Simulation summary

- Zr₄Co₇Ge₆ (#229), gallium-for-cobalt substitution (6-fold site), on 1 of 14 sublattice sites: GGA-PBEsol substitution energy 2.25 eV
- LiH₄PCO₃ (#14): SCAN+rVV10 (remark: doubtful: it includes the strain energy of another functional's geometry) ΔEf -1.40 eV/atom
- Sc₄Ni₃In (#12): HSE computed bandgap 0.00 eV
- NiS₂, platinum-for-nickel substitution in a sheet, on 1 of 8 sublattice sites: HISS+SOC electron affinity (EA) 3.71 eV
- Y₂IrPd₃Ga₄ (#115): r²SCAN lattice parameter a 4.183 angstrom, c-axis lattice parameter 10.37 angstrom
- K2GeF6 (Fm-3m), (110) surface, 8.7 Å film: GGA-PBEsol ionization potential 8.61 eV
- LaAgOSe (#129), (100)-oriented surface, 10.2 Å thick: HISS+SOC computed bandgap 1.90 eV
- Cs₂InBiI₆ (#146): mTASK reciprocal of the direction-averaged inverse hole effective mass 0.083 m0
- Ti₆CrGa₅ (#71), (001)-oriented surface, 12.0 Å thick: GGA-PBEsol computed bandgap 0.00 eV
- SrAu₂SnSe₄ (#23), (010)-oriented surface, 11.8 Å thick: DFT-LDA ionization potential 5.35 eV
- SrSb₂ (#11): WC D(E) averaged from about 0.4 eV below to about 0.4 eV above EF 0.275 states/eV per atom
- Ca₃Al₂Si₂ (#12), indium-for-aluminum substitution, on 1 of 10 sublattice sites: PET-OMat-S (machine-learned potential) substitution energy 0.24 eV
- Zn₃AsBr₂I (#6), tellurium-for-iodine substitution, on 1 of 4 sublattice sites: GGA-PBEsol computed widest gap in the density of states around EF 1.104 eV, computed E_LUMO − E_HOMO 0.000 eV
- La₃Mo₂WN₆ (#12): r²SCAN mass per unit volume 8.412 g cm⁻³, average nearest-neighbor distance ⟨dNN⟩ 2.173 angstrom, lattice parameter a 9.091 angstrom, unit cell dimension b 5.713 angstrom, c-axis lattice parameter 6.717 angstrom, lattice angle β of the conventional cell 97.21 °
- Zr6MoAg (C2/m), (100) surface, 7.0 Å film: r2SCAN+SOC (remark: doubtful: it includes the strain energy of another functional's geometry) specific surface energy 1.66 J/m^2
- LaScZn₂ (#123), yttrium-for-lanthanum substitution, on 1 of 8 sublattice sites: r²SCAN lattice parameter a 3.487 angstrom, c-axis lattice parameter 7.211 angstrom, mean dopant–neighbour distance over the 14 closest atoms 3.359 angstrom, per-atom volume change ΔV/V0 -0.882 %
- CdHg3S4 (Pmn21): B3PW91 computed widest gap in the density of states around EF 1.265 eV, computed E_LUMO − E_HOMO 1.265 eV
- NpAu₂Si₂ (#139), neutral gold-on-silicon antisite, 25-atom simulation cell: HSE D(E) averaged from about 0.4 eV below to about 0.4 eV above EF 0.313 states/eV per atom, spin polarisation near the Fermi level 23.66 %, total spin moment per cell 20.19 μB, maximum site-projected spin moment 3.785 μB
- Y₂GeCl₂ (#164), two-dimensional crystal, layer number N = 1: HSE06+D3 average nearest-neighbor distance ⟨dNN⟩ 2.823 angstrom, z_max − z_min of the atomic positions 6.340 angstrom, lattice parameter a 4.062 angstrom
- MgSc2Au2 (P4/mbm), (100) surface, 11.5 Å film: r2SCAN+D3(BJ) E_vac − EF 3.50 eV
- Sc₆CuTe₂ (#189): r²SCAN ΔEf -0.71 eV/atom
- NaBiTi₂O₆ (#99), neutral titanium vacancy defect, 40-atom simulation cell: DD-RSH-CAM computed widest gap in the density of states around EF 4.911 eV, computed E_LUMO − E_HOMO 4.911 eV; vs lab value: undoped Bi0.5Na0.5TiO3 (rhombohedral perovskite, R3c): band gap = 3.07 eV (powder, UV-vis absorption)
- PtNiAl₂ (#119), neutral platinum vacancy defect, supercell size: 36 atoms, reference: pure elements: DFT-LDA (remark: doubtful: it includes the strain energy of another functional's geometry) E_form 2.65 eV
- In₇GaAsSb₇ (#8), phosphorus-for-antimony substitution (site 1 of 7), on 1 of 21 sublattice sites: HSE computed E_LUMO − E_HOMO 0.088 eV